1. CrVO4-type FePO4: PBEsol volume 10.8 Å³/atom; vs expt.: FePO4 (P3121): volume 13.73 Å³/atom (diffraction)
2. PbCdS2 (P3m1): PBE mean electron effective mass 0.42 m_e
3. rhombohedral BaTiO3 (R3m), -1% biaxial strain in the (0001) plane: revPBE volume 13.6 Å³/atom; vs expt.: unstrained BaTiO3 (R3m): volume 12.84 Å³/atom (diffraction)
4. Ga2Al2PSb3 (Pm), +0.75% biaxial strain in the (001) plane: PBEsol lowest optical phonon at the zone centre (negative if imaginary) 40.65 cm⁻¹
5. Ba2SrHf3O9 (P4/mmm): PBE (remark: doubtful) hole mass (harmonic mean over directions) 1.261 m_e
6. HfZr3Se8 (C2/m), +1.2% uniaxial strain along [100]: PBEsol energy relative to the unstrained cell 0.626 meV/atom, uniaxial stress, positive in tension 0.720 GPa
7. rock-salt NaBr, P = 3 GPa: HSE06@PBE calculated band gap 5.69 eV; vs expt.: NaBr (Fm-3m) at ambient pressure: band gap 7.1 eV
8. BaSn2 (P-3m1): PET-OMat-S (machine-learned potential) elastic constant C44 23.81 GPa, Poisson's ratio (Hill average) 0.260, longitudinal speed of sound in a polycrystal 2.987 km/s, transverse speed of sound in a polycrystal 1.702 km/s, elastic Debye temperature 169.5 K
9. Ga5AlN6 (R3), -0.8% (0001) biaxial strain: PBEsol volume 11.1 Å³/atom
10. Hf3ZrS5Se3 (Pm), +4.5% uniaxial strain along [100], other dimensions held: LDA mean electron effective mass 0.44 m_e
11. CuPb4Se4S4 (R3m): LDA density of states within about 0.4 eV of the Fermi level 0.576 states/eV per atom
12. WTiSi2 (Pmm2), +1% (001) biaxial strain: WC density of states within about 0.2 eV of the Fermi level 0.406 states/eV per atom, mean Fermi velocity 6.001 10⁵ m/s
13. Ca2SiO4 (P-3m1): PBE (remark: doubtful: it includes the strain energy of another functional's geometry) formation energy -2.95 eV/atom; vs expt.: Ca2SiO4 (phase not stated): formation enthalpy -538 kcal/mol (298 K)
14. AgTaO3 (R-3c), +0.75% [0001] uniaxial strain: PBEsol mean transverse strain -0.269 %
15. ordered Hf0.25Ti0.75O2 (Cmmm), -3% (100) biaxial strain: r2SCAN volume 10.4 Å³/atom
16. ScBiO2S (I4mm): PBE (remark: doubtful) hole mass (harmonic mean over directions) 0.627 m_e
17. TiO2 (P6222): AM05 volume 19.8 Å³/atom; vs expt.: TiO2 (P42/mnm): volume 10.41 Å³/atom (diffraction)
18. GaP: PBE+D3(BJ) volume 20.4 Å³/atom; vs expt.: volume 20.24 Å³/atom (diffraction)
19. Si5C (I-4m2), uniaxial ε_[001] = +2%, ε⊥ = 0: r2SCAN density of states within about 0.2 eV of the Fermi level 0.033 states/eV per atom
20. Na2PtO6 (R-3): PBE volume 11.8 Å³/atom
21. SnSi2O6 (C222), uniaxial ε_[010] = +2.4%, ε⊥ = 0: PBEsol calculated smallest direct gap 3.165 eV
22. ordered ZnS0.5Se0.5 (P3m1): PET-MAD-S 1.6 (machine-learned potential) shear modulus (Hill average) 32.05 GPa, Young's modulus (Hill average) 83.01 GPa, elastic constant C11 112.8 GPa, elastic constant C12 50.06 GPa, elastic constant C13 38.09 GPa, elastic constant C33 129.3 GPa
23. ordered Ta0.5Nb0.5N (P-6m2), +3% (11-20) biaxial strain: PBE volume 11.2 Å³/atom
24. WMoS2Te2 (P-6m2), +1% (10-10) biaxial strain: PBE calculated band gap 0.00 eV
25. ZrMoN2 (P-3m1): PET-OMAD-S (machine-learned potential) bulk modulus 282 GPa
26. TaNb2N3 (Cm): PET-OMat-S+D3(BJ) (machine-learned potential) bulk modulus 342 GPa
27. SnCuO2 (Pm): PBE+D3(BJ) mean Fermi velocity 4.272 10⁵ m/s
28. Sn9Si (R3m): PBEsol density 5.469 g/cm³, mean distance to the nearest neighbour 2.757 Å, lattice constant a 4.547 Å, lattice constant c 55.79 Å, mean distance from the Sn site to its 4 nearest neighbours 2.797 Å
29. Ge2STe (Cm), -1.5% uniaxial strain along [010]: PBEsol lattice constant a 7.153 Å, lattice constant b 3.922 Å, lattice constant c 6.825 Å, density 5.587 g/cm³, mean distance to the nearest neighbour 2.595 Å, shortest distance from Ge to its first shell of neighbours 2.513 Å
30. orthorhombic YCrO3: r2SCAN (remark: not the ground state) calculated band gap 2.11 eV
31. Sr3HfSnO7 (I4mm), +2.25% (001) biaxial strain: PBEsol hole mass (harmonic mean over directions) 1.354 m_e, energy relative to the unstrained cell 11.91 meV/atom, mean in-plane stress, positive in tension 5.858 GPa
32. Co4GaGe3 (Pmc21), P = 3 GPa: PBE density of states within about 0.4 eV of the Fermi level 0.814 states/eV per atom